{"compound": "Mg3Sc2Ru", "space_group": "P4/mmm", "method": "DFT-LDA", "atomic volume [Å^3/atom]": 19.9}
{"compound": "Rb2TiBr6", "space_group": "I4/m", "method": "DFT (PBEsol)", "ΔH_f [eV/atom]": -1.64, "measured": "Rb2TiBr6 (Fm-3m): formation enthalpy -1517 kJ/mol"}
{"compound": "Mg2La3Ag", "space_group": "P4/mmm, No. 123", "method": "vdW-DF2", "remark": "doubtful: it includes the strain energy of another functional's geometry", "ΔH_f [eV/atom]": -0.17}
{"compound": "monoclinic silver carbonate", "system": "applied [001]–[010] shear of +1.5%", "method": "DFT-LDA", "calculated band-gap energy [eV]": 0.43, "measured": "unstrained Ag2CO3 (monoclinic, P21/m): band gap 2.5 eV"}
{"compound": "ZnS (zinc sulfide)", "space_group": "P3m1, No. 156", "system": "-1% isotropic strain within the (10-10) plane", "method": "hybrid DFT (HSE06)", "remark": "without LO-TO splitting", "highest phonon wavenumber at q = 0 (without LO–TO splitting) [cm⁻¹]": 348, "measured": "unstrained ZnS (F-43m): highest zone-centre phonon 278 cm⁻¹ (at 16 K, by Raman scattering)"}
{"compound": "Fe4HfSi3", "space_group": "P4/mmm", "system": "-1% biaxial strain in the (001) plane", "method": "hybrid DFT (HSE06)", "remark": "without LO-TO splitting", "highest phonon wavenumber at q = 0 (without LO–TO splitting) [cm⁻¹]": 472}
{"compound": "Sr4As2HBr", "space_group": "R-3m, No. 166", "method": "rSCAN", "ΔH_f [eV/atom]": -1.42}
{"compound": "HfSeH2", "space_group": "R3m", "system": "-2.25% biaxial strain in the (0001) plane", "method": "hybrid DFT (HSE06)", "calculated band-gap energy [eV]": 0.96}
{"compound": "Ag3CuPd2Sn2", "space_group": "Amm2, No. 38", "method": "hybrid DFT (HSE06)", "density of states N(E) averaged over approximately E_F ± 0.2 eV [states/eV per atom]": 0.304}
{"compound": "BaMnWO6", "space_group": "P312, No. 149", "method": "rMGGAC", "magnetic moment [μ_B/atom]": 0.33}
{"compound": "NbSiP", "space_group": "P4/nmm", "method": "DFT (PBEsol)", "density of states N(E) averaged over approximately E_F ± 0.2 eV [states/eV per atom]": 0.222}
{"compound": "NaAu2AlF6", "space_group": "R-3, No. 148", "system": "keeping the NaAg2AlF6 lattice", "method": "r2SCAN0", "calculated band-gap energy [eV]": 3.43}
{"compound": "AuIn3As2Te2", "space_group": "P-4m2, No. 115", "system": "P = 8 GPa", "method": "DFT (r2SCAN)", "remark": "without LO-TO splitting", "highest phonon wavenumber at q = 0 (without LO–TO splitting) [cm⁻¹]": 246}
{"compound": "KMnS2", "space_group": "I-4m2, No. 119", "method": "DFT (r2SCAN)", "remark": "not the ground state", "lowest optical-branch frequency at the BZ center (negative for an imaginary mode) [cm⁻¹]": 105.4}
{"compound": "RbScTe2", "space_group": "R-3m", "method": "DFT (r2SCAN)", "directionally averaged hole effective mass (harmonic mean) [m_0]": 0.321}
{"compound": "ZnPb2Br5Cl", "space_group": "Cm, No. 8", "method": "SCAN+rVV10", "electron effective mass [m_0]": 0.55}